{"formula": "Sc3Ga2Al2N7", "sg": "R3m", "case": "uniaxial strain ∥ [11-20]: +1.2%", "xc": "HSE06", "atomic volume [Å³ per atom]": 9.9}
{"formula": "Zn4Si3GeO12", "sg": "P-1", "case": "at p = 7.5 GPa", "xc": "rigid-ion Morse (force field)", "atomic volume [Å³ per atom]": 8.5}
{"formula": "C14H8Se2", "sg": "Pbca", "case": "at p = 4 GPa", "xc": "HSE06+D3", "atomic volume [Å³ per atom]": 9.6, "observed": "C14H8Se2 (Pbca) at ambient pressure: volume 11.95 Å³/atom (293 K, diffraction)"}
{"formula": "SrCa4MgO6", "sg": "C2/m", "xc": "r²SCAN", "atomic volume [Å³ per atom]": 13.7}
{"formula": "Ca8Te3SeCl8", "sg": "C2/m", "xc": "PBEsol", "atomic volume [Å³ per atom]": 27.0}
{"formula": "CrIr", "sg": "P4/mmm", "xc": "MS2", "atomic volume [Å³ per atom]": 12.7}
{"formula": "Pd5ZnAl2", "sg": "Cmmm", "xc": "r²SCAN", "atomic volume [Å³ per atom]": 14.3}
{"formula": "ZnHfN2", "sg": "P3m1", "xc": "LDA", "atomic volume [Å³ per atom]": 11.6}
{"formula": "SbB4P5", "sg": "R3m", "xc": "r²SCAN", "atomic volume [Å³ per atom]": 14.2}
{"formula": "Y3RuPb3Ge2", "sg": "P-62m", "xc": "HSE06", "atomic volume [Å³ per atom]": 23.6}
{"formula": "MoCr5", "sg": "Cmmm", "xc": "SevenNet-l3i5 (machine-learned potential)", "atomic volume [Å³ per atom]": 12.3}
{"formula": "Hg3ZnSTe3", "sg": "R3m", "xc": "SevenNet-0 (machine-learned potential)", "atomic volume [Å³ per atom]": 32.6}
{"formula": "BaLa4Y4", "sg": "I4/mmm", "xc": "SevenNet-0 (machine-learned potential)", "atomic volume [Å³ per atom]": 37.2}
{"formula": "ordered In0.75Al0.25Sb", "sg": "P4/mmm", "xc": "r²SCAN", "atomic volume [Å³ per atom]": 27.2}
{"formula": "ZrMoSn2S8", "sg": "C2/m", "case": "uniaxial strain ∥ [100]: +2.4%", "xc": "PBEsol", "atomic volume [Å³ per atom]": 22.6}
{"formula": "Zr6PdSe2", "sg": "P-62m", "case": "at p = 15 GPa", "xc": "vdW-DF3-opt2", "atomic volume [Å³ per atom]": 18.0}
{"formula": "NiWO4", "sg": "P2/c", "xc": "WC", "atomic volume [Å³ per atom]": 10.5, "observed": "volume 10.65 Å³/atom (diffraction)"}
{"formula": "iron antimonate (FeSbO4)", "sg": "I41md", "case": "-1.2% (001) biaxial strain", "xc": "HSE06", "atomic volume [Å³ per atom]": 10.8}
{"formula": "GaCl3", "sg": "P-1", "case": "at 2 GPa", "xc": "r²SCAN+D3(BJ)", "atomic volume [Å³ per atom]": 23.5, "observed": "GaCl3 (C2/m) at ambient pressure: volume 29.31 Å³/atom (diffraction)"}
{"formula": "B2 NiGa", "sg": "Pm-3m", "xc": "r²SCAN", "atomic volume [Å³ per atom]": 11.9, "observed": "volume 12.02 Å³/atom (diffraction)"}
{"formula": "NaNbWO6", "sg": "P-421m", "xc": "r²SCAN", "atomic volume [Å³ per atom]": 12.4}
{"formula": "TaNb3As4Se4", "sg": "C2", "case": "at p = 5 GPa", "xc": "MACE-MPA-0 (machine-learned potential)", "atomic volume [Å³ per atom]": 18.2}
{"formula": "ordered Sn0.5Si0.375Ge0.125", "sg": "P3m1", "case": "+1.5% (0001) biaxial strain", "xc": "HSE06", "atomic volume [Å³ per atom]": 28.0}
{"formula": "carbon dioxide (CO2)", "sg": "P42/mnm", "case": "at p = 1 GPa", "xc": "r²SCAN+D4", "atomic volume [Å³ per atom]": 12.6, "observed": "CO2 (Pa-3) at ambient pressure: volume 14.82 Å³/atom (150 K, diffraction)"}